Simulation summary

Q: What does PET-OMat-S+D3(BJ) (machine-learned potential) give for LaAlSiO (#186) (at a pressure of 7.5 GPa)?
A: The V/N is 17.9 A^3/atom.

Q: What does HSE give for Al3BAs4 (Cm) (on the lattice of Ga3BAs4)?
A: The theoretical band gap is 1.54 eV.

Q: What does PBEsol+DMFT give for TiPtGe (#129) ((001) plane strained biaxially by +0.75%)?
A: The largest local d moment surviving at long times in the paramagnet is 0.034 μ_B, the maximum equal-time d-shell moment is 1.564 μ_B and the quasiparticle mass renormalisation is 1.081.

Q: What does r²SCAN give for Pd$_8$CoCuIn$_6$ (#139)?
A: The theoretical band gap is 0.00 eV.

Task: estimate the r²SCAN result for Ga5In2P4Sb3 (R3m).
Answer: crystallographic density D$_x$ 4.977 g/cm^3, avg. NN distance r$_{NN}$ 2.485 Å, a-axis length 4.138 Å, unit-cell parameter c 72.04 Å and mean bond length between the In site and its 4 nearest neighbours 2.701 Å

Task: estimate the SevenNet-l3i5 (machine-learned potential) result for InAl6P7 (R3m) (+2% uniaxial strain along [11-20]).
Answer: V/N 21.7 A^3/atom

Task: estimate the HSE result for Ca$_2$ZnO$_3$ (#164).
Answer: ΔH$_f$ -2.45 eV atom⁻¹

Task: estimate the HSEsol result for Fe3CoPd2Ni6 (P4mm) (+1.5% biaxial strain in the (110) plane).
Answer: total magnetic moment per atom 1.46 μB/atom

Task: estimate the GGA-PBEsol result for ScHfTaO$_6$ (#163).
Answer: incompressibility 179 GPa

Q: What does r²SCAN give for CdMg$_3$S$_3$Te (#160)?
A: The ΔH$_f$ is -1.29 eV atom⁻¹.

Q: What does HSE give for Sr$_2$HfPbO$_6$ (#146)?
A: The theoretical band gap is 3.95 eV.

Q: What does GGA-PBEsol give for Mg$_2$ZrRh$_4$Ge (#123) (remark: without LO-TO splitting)?
A: The maximum zone-center phonon frequency (no LO-TO splitting) is 350 cm-1.

Task: estimate the PET-OMat-S (machine-learned potential) result for PtAgCu2Al6 (P3m1).
Answer: C44 39.36 GPa, polycrystalline Poisson's ratio ν (Hill average) 0.315, longitudinal wave speed c$_L$ in a polycrystal 5.245 km/s, transverse elastic wave velocity in the polycrystal 2.724 km/s and Debye temperature from elastic constants 359.6 K

Task: estimate the vdW-DF2 result for ScNb$_4$Fe$_5$ (#123) (uniaxially strained by +1.2% along [100]).
Answer: N(E) within ~0.2 eV of E$_F$ 0.861 states/eV per atom, near-E$_F$ spin polarization 59.65 % and maximum local spin moment 1.090 μ_B

Task: estimate the GGA-PBEsol result for La$_2$Zn$_5$Al$_3$ (#115).
Answer: ΔH$_f$ -0.37 eV atom⁻¹

Experiment gives unstrained CdS (F-43m) a volume of 24.81 Å³/atom (diffraction).
Task: estimate the PET-OMat-S (machine-learned potential) result for hawleyite (cadmium monosulfide) (uniaxially strained by +2% along [110]).
Answer: V/N 26.3 A^3/atom